DFT results

We ran GFN1-xTB (tight binding) on In5ScN6 (space group P31m) and found that its volume is 14.6 Å³ per atom. When tetragonal Sr$_2$ZrPbO$_6$ (space group P4mm) is calculated with HSE03, the computed smallest direct gap is 2.119 eV. When tetragonal Ga$_2$AlSb$_3$ (space group I-4m2) is calculated with GGA-PBEsol, the mean distance to the nearest neighbour is 2.653 Å, the lattice constant a is 4.345 Å, the lattice constant c is 18.34 Å and the mean distance from the Sb site to its 4 nearest neighbours is 2.656 Å. Experiment gives unstrained AlN (P63mc) a volume of 10.43 Å³/atom (diffraction). We ran GGA-PBEsol on AlN (space group F-43m) (+1.6% uniaxial strain along [111]) and found that its volume is 10.6 Å³ per atom. When trigonal Ti$_2$WCu$_3$ (space group P3m1) (at 15 GPa) is calculated with r²SCAN, the density of states within about 0.2 eV of the Fermi level is 0.911 states/eV per atom. We ran DFT-LDA on trigonal mercury selenide (HgSe) (space group P3$_2$21) (remark: doubtful: it relaxed to a cell whose proportions differ from the given one's by over 8%) and found that its lowest optical phonon at the zone centre (negative if imaginary) is 31.01 cm⁻¹. When MoNbCo6 (space group P-6m2) is calculated with WC (remark: doubtful: it includes the strain energy of another functional's geometry), the formation energy is -0.17 eV per atom. We ran LDA (VWN) on alpha-silver(II) fluoride (under uniaxial strain of -3% in the [100] direction) and found that its density of states within about 0.4 eV of the Fermi level is 0.565 states/eV per atom. In the lab, RbCl (Fm-3m) at ambient pressure shows a melting point of 715 °C, or 988 K. We ran r²SCAN on B1 rubidium chloride (at 0.5 GPa) and found that its melting point is 985.5 K. When rhombohedral V$_5$CN$_4$ (space group R-3m) (under biaxial strain of +2% in the (11-20) plane, other dimensions fixed) is calculated with r²SCAN, the mean distance to the nearest neighbour is 2.061 Å, the shortest distance from N to its first shell of neighbours is 2.064 Å and the longest distance from N to its first shell of neighbours is 2.179 Å. In experiments on InNbO4 (P2/c), the volume is 11.96 Å³/atom (diffraction). We ran CHGNet 0.3.0 (machine-learned potential) on orthorhombic indium niobate (InNbO$_4$) (space group Cmmm) and found that its volume is 12.8 Å³ per atom. In the lab, Fe3PdN (Pm-3m) shows a = 3.866 Å (perovskite-like, M on 1a corner site). When cubic Fe$_3$PdN (space group Pm-3m) is calculated with GGA-PBEsol, the lattice constant a is 3.799 Å, the density is 8.719 g/cm³ and the mean distance to the nearest neighbour is 2.057 Å. When hexagonal boron phosphide (BP) (space group P-6m2) ((0001) in-plane biaxial strain of +1%) is calculated with GFN1-xTB (tight binding), the lowest optical phonon at the zone centre (negative if imaginary) is -249.6 cm⁻¹. We ran GGA-PBEsol on Ba2CuB6O12 (space group R-3) and found that its formation energy is -2.45 eV per atom. When HAlO2 (phase not stated) is measured, the density is 3.01 g/cm³. We ran PBE+D3(BJ) on orthorhombic HAlO$_2$ (space group Pmmn) and found that its density is 3.094 g/cm³, its mean distance to the nearest neighbour is 1.431 Å, its lattice constant a is 2.895 Å, its lattice constant b is 3.750 Å, its lattice constant c is 5.930 Å and its shortest distance from Al to another atom is 1.877 Å. When cubic InAlO$_3$ (space group Pm-3m) is calculated with MACE-MPA-0 (machine-learned potential), the longitudinal speed of sound in a polycrystal is 6.397 km/s, the transverse speed of sound in a polycrystal is 3.548 km/s and the elastic Debye temperature is 538.8 K. We ran HSE on a 2D sheet of cadmium bromide (CdBr$_2$) (using the CdCl$_2$ cell parameters) and found that its computed band gap is 4.63 eV. When Y3LaO6 (space group R3) is calculated with GGA-PBE, the volume is 15.4 Å³ per atom. We ran GGA-PBEsol on HfN (space group P63/mmc) (-0.5% biaxial strain in the (0001) plane) and found that its strain normal to the (0001) plane is 0.248 %. Experiment gives LiCl (Fm-3m) a band gap of 9.4 eV (rock salt, mostly low-temperature values). We ran HSE06@PBE on B1 lithium chloride and found that its computed smallest direct gap is 7.765 eV. We ran GGA-PBEsol on a 2D sheet of VWSe$_4$ (+1% equibiaxial in-plane strain) and found that its density of states within about 0.2 eV of the Fermi level is 0.600 states/eV per atom, its energy relative to the unstrained cell is 2.522 meV/atom and its mean in-plane stress, positive in tension is 1.159 N/m. When monoclinic Nb$_3$WPd$_4$Si$_4$ (space group Pm) is calculated with MACE-MPA-0 (machine-learned potential), the formation energy is -0.60 eV per atom. Experiment gives unstrained MnPS3 (monoclinic layered, antiferromagnetic, C2/m) an ordered moment of 4.43 μB (for Mn, neutron powder diffraction). Experiment gives unstrained MnPS3 (layered MPS3 structure, C2/m) a band gap of 2.94 eV (5 K, optical). When monoclinic manganese phosphorus trisulfide (MnPS$_3$) (space group C2/m) (under biaxial strain of +2.4% in the (001) plane, other dimensions fixed) is calculated with HSE, the computed smallest direct gap is 2.949 eV and the largest spin moment on one atom is 4.471 μB. When Mg2CdZnS4 (space group I-42m) (+2.4% biaxial strain in the (001) plane) is calculated with PET-MAD-S 1.6 (machine-learned potential), the volume is 22.7 Å³ per atom. We ran PBE+SOC on a sheet of TiSTe (+2% biaxial strain in its plane) and found that its energy relative to the unstrained cell is 5.867 meV/atom and its mean in-plane stress, positive in tension is 1.342 N/m. When rhombohedral ordered Ge$_{0.1}$Si$_{0.9}$ (space group R3m) ((0001) in-plane biaxial strain of -1.5%) is calculated with DFT-LDA, the energy relative to the unstrained cell is 6.428 meV/atom and the mean in-plane stress, positive in tension is -3.458 GPa. We ran GGA-PBEsol on SrLa2SnO6 (space group P21/c) (at 1.5 GPa) (remark: doubtful) and found that its hole mass (harmonic mean over directions) is 1.762 m_e. When cubic Pb$_4$C$_3$Ge (space group P-43m) is calculated with r²SCAN, the volume is 21.8 Å³ per atom. We ran vdW-DF on monoclinic Li$_2$H$_2$NCl (space group Pm) (remark: doubtful) and found that its hole mass (harmonic mean over directions) is 0.393 m_e. We ran GGA-PBE on LiLaP2O7 (space group I-4m2) (on the lattice of LiLaSb2O7) (remark: doubtful) and found that its density of states within about 0.4 eV of the Fermi level is 0.137 states/eV per atom. When monoclinic MnSnTa$_2$O$_8$ (space group C2/m) (magnetic moments reversed on every other (001) plane) is calculated with vdW-DF-cx, the volume is 14.0 Å³ per atom. We ran r²SCAN on monoclinic ordered Co$_2$Hf$_{0.5}$Zr$_{0.5}$Si$_2$ (space group C2/m) ((010) in-plane biaxial strain of -1%) and found that its longest distance from Zr to its first shell of neighbours is 3.030 Å and its strain normal to the (010) plane is 0.756 %.